SnSi$_5$ (P3m1), -1.5% biaxial strain parallel to (0001) / HSE06 / volume: 21.7 A^3/atom
CsBiIn$_2$Br$_6$ (R3) / AM05 / volume: 42.3 A^3/atom
silicon diselenide (I$\bar{4}$2d), at 1.5 GPa / PBEsol / volume: 23.9 A^3/atom; vs experiment: SiSe2 (Ibam) at ambient pressure: volume 28.28 Å³/atom (diffraction)
CaAl$_2$SnO$_6$ (R3) / PBEsol / volume: 10.3 A^3/atom
ordered Cs$_{1.5}$Li$_{1.5}$As (R$\bar{3}$m) / WC / volume: 32.6 A^3/atom
BaSrSb$_2$O$_4$Cl$_2$ (Amm2) / optB86b-vdW / volume: 19.7 A^3/atom
Ge3Sc2SeTe5 (R3m) / rVV10 / volume: 29.0 A^3/atom
L12 AuPd$_3$ (Pm$\bar{3}$m) / r2SCAN / volume: 15.5 A^3/atom
Ba4As2ClBr (P2/m) / r2SCAN+rVV10+SOC / volume: 37.0 A^3/atom
Mo$_2$Pt$_2$Se$_7$Te (P3m1) / rVV10 / volume: 22.9 A^3/atom
CdZn$_4$Se$_4$Te (R3m) / GAM / volume: 27.4 A^3/atom
Sc3Ag2Zn3 (P-62m) / r2SCAN / volume: 19.0 A^3/atom
Ti$_6$C (Cmmm) / r2SCAN / volume: 15.6 A^3/atom
lutetium tantalate (I$\bar{4}$m2) / MACE-MPA-0 (machine-learned potential) / volume: 14.5 A^3/atom; vs experiment: LuTaO4 (P2/c): volume 11.92 Å³/atom (diffraction)
AuAlS$_2$ (P3m1) / LDA / volume: 17.4 A^3/atom
4Hb-tantalum disulfide (P6$_3$/mmc) / rVV10 / volume: 19.7 A^3/atom; vs experiment: TaS2 (Fmm2): volume 35.06 Å³/atom (diffraction)
PtNi$_3$Ge$_2$ (P4mm) / PET-OMat-S (machine-learned potential) / volume: 13.3 A^3/atom
CdZn$_3$STe$_3$ (Amm2) / HSE06 / volume: 28.0 A^3/atom
Al2GeO5 (Cmcm) / r2SCAN+D3(BJ) / volume: 9.8 A^3/atom
WRu (P4/nmm) / MS1 / volume: 14.7 A^3/atom
tantalum tetraboride (P6$_3$/mmc) / r2SCAN / volume: 8.7 A^3/atom
ε-InSe (P-6m2) / MACE-MPA-0+D3(BJ) (machine-learned potential) / volume: 30.2 A^3/atom
NaYIn$_2$Cl$_6$ (R3) / r2SCAN / volume: 29.6 A^3/atom
tetragonal cesium superoxide (I4/mmm) / WC / volume: 22.0 A^3/atom; vs experiment: volume 24.55 Å³/atom (diffraction)
ordered MoS₀.₅Se₀.₅Te (Pm) / optB88-vdW / volume: 23.7 A^3/atom
Ga$_3$AlSeS$_5$ (Cm) / r2SCAN / volume: 22.4 A^3/atom
ordered Hf$_{0.5}$Zr$_{0.5}$B$_2$ (Pmmm) / SevenNet-l3i5 (machine-learned potential) / volume: 10.2 A^3/atom
BiSb$_3$P$_4$S$_4$ (P1) / optB88-vdW / volume: 27.9 A^3/atom
TaZnRhAl (F$\bar{4}$3m) / r2SCAN+SOC / volume: 14.9 A^3/atom
MoW2H3 (Cmcm) / r2SCAN / volume: 8.8 A^3/atom
BeAg₂GeSe₄ (I4̄2m) / PBEsol / volume: 22.5 A^3/atom
BaSr$_5$Zr$_6$O$_{18}$ (P$\bar{6}$m2) / rigid-ion Morse (force field) / volume: 15.2 A^3/atom